In experiments on unstrained Li2O (Fm-3m), the band gap is 8.0 eV.
Q: What does DFT-HSE06 give for antifluorite Li2O (+2.4% biaxial strain in the (110) plane, other dimensions held)?
A: The calculated band gap is 6.50 eV.

Task: estimate the DFT-HSE06 result for Au2Cs3Br (P4/mmm).
Answer: calculated band gap 2.01 eV

Q: What does DFT-HSE06 give for GaCu2SbSe4 (I-42m)?
A: The calculated band gap is 0.40 eV.

Q: What does TPSS give for Au2CaSrP2 (P-3m1) (on the lattice of SrCaAg2P2)?
A: The calculated band gap is 0.00 eV.

Q: What does DFT-r2SCAN give for SrZrCu2 (P4/mmm)?
A: The calculated band gap is 0.00 eV.

Q: What does TASK give for LiKO (R3m)?
A: The calculated band gap is 4.82 eV.

Task: estimate the OFR2 result for Zn2PdBa (R-3m) (+3.6% biaxial strain in the (0001) plane).
Answer: calculated band gap 0.00 eV

Task: estimate the DFT-r2SCAN result for Co2SiGe2 (P-3m1).
Answer: calculated band gap 0.00 eV